DFT results

Formula  Symmetry  Case  experiment  Functional  Calculated energy gap [eV]
Sc3CoGa3Sn2  P-62m  -  -  DFT (r2SCAN)  0.00
CdAlSbS  R3m  (11-20) surface, 8.5 Å film  -  N12  1.45
Cs2CaSe2  Ibam  -  -  DFT (r2SCAN)  2.76
Rh2In3  -  (0001) film, about 11 Å thick, with Ga for the outermost In  -  hybrid DFT (HSE06)  0.00
LiZrRhSn  F-43m  (110) surface, 9.0 Å film  -  hybrid DFT (HSE06)  0.22
MgHfAs2  R-3m  (11-20)-oriented surface, film thickness 9.5 Å  -  MS1  0.00
LiCrSe2  R-3m  (11-20)-oriented surface, film thickness 11.0 Å  -  PBEsol+DMFT  0.28
CdHgS2  I-42d  (110)-oriented surface, film thickness 8.3 Å  -  HISS  2.43
Na3LiC2O6  P-6m2  -  -  GW (G0W0 from HSE06)  6.43
Sc4RuCo  I422  -  -  hybrid DFT (HSE06)  0.00
gallium niobate  Pnc2  (010)-oriented surface, film thickness 9.3 Å  -  DFT (r2SCAN)  3.55
LaTi2Ga4  -  thin (100)-oriented layer, thickness t ≈ 14 Å (ordered-cell indices), Al substitution at the outermost Ga sites  -  hybrid DFT (HSE06)  0.00
scandium digermanide  P2_1/m  -  ScGe2 (Cmcm): band gap 0 eV (a metal, no gap)  hybrid DFT (HSE06)  0.00
NbAuAl  P-6m2  (11-20)-oriented surface, film thickness 6.6 Å  -  HSE12s  0.00
Mg8Au3Bi2  Cmmm  (010)-oriented surface, film thickness 14.6 Å  -  hybrid DFT (HSE06)  0.00
Zn3SSe2  I-4m2  -  -  HISS+SOC  2.89